Simulation summary

Calculations on AgCuIn (space group Cm, No. 8) (biaxially strained by +3% in the (001) plane) with DFT-PBEsol (remark: doubtful) yield a total energy per atom referenced to zero strain of 4.488 meV/atom.
With DFT-PBEsol, we obtain for Ru₂Co₃Au₃ (space group P4mm, No. 99) (under uniaxial strain of -1% in the [100] direction) a near-Fermi-level density of states (DOS, window half-width ≈ 0.2 eV) of 1.191 states/eV per atom, a spin polarisation near the Fermi level of -29.53 %, a max. atomic spin moment ms of 1.738 Bohr magnetons, a total energy per atom referenced to zero strain of 0.518 meV/atom and a longitudinal stress in uniaxial tension (+) or compression (−) of -1.046 GPa.
With MACE-MPA-0 (machine-learned potential), we obtain for BaPbTi₂O₆ (space group Pmm2, No. 25) (biaxially strained by +3% in the (100) plane) an average volume per atom of 14.6 Å3/atom.
With MACE-MPA-0 (machine-learned potential), we obtain for a two-dimensional (2D) nanosheet of PbCl₂ an average in-plane Young's modulus of the sheet of 13.68 N/m.
Experiment gives TiO2 (P42/mnm) a volume of 10.39 Å³/atom (300 K, diffraction). With DFT-PBEsol, we obtain for TiO₂ (space group Pnma, No. 62) an average volume per atom of 16.5 Å3/atom.
Calculations on HfTaAlC (space group P3̄m1, No. 164) with PET-OMat-S (machine-learned potential) yield a second-order elastic constant C44 of 112.6 GPa, a Poisson's ratio (Voigt–Reuss–Hill average) of 0.226, a polycrystalline P-wave velocity of 5.254 km/s, a polycrystalline transverse sound velocity of 3.124 km/s and an elastic Debye temperature θD of 412.5 K.
With DFT-PBE, we obtain for Ni3Ag3Sn2 (space group P-4m2) (-1% biaxial strain in the (110) plane) a near-Fermi-level density of states (DOS, window half-width ≈ 0.2 eV) of 0.533 states/eV per atom.
Calculations on InScSe₃ (space group R3̄c, No. 167) with PW91 yield a calculated VBM–CBM gap of 0.52 eV.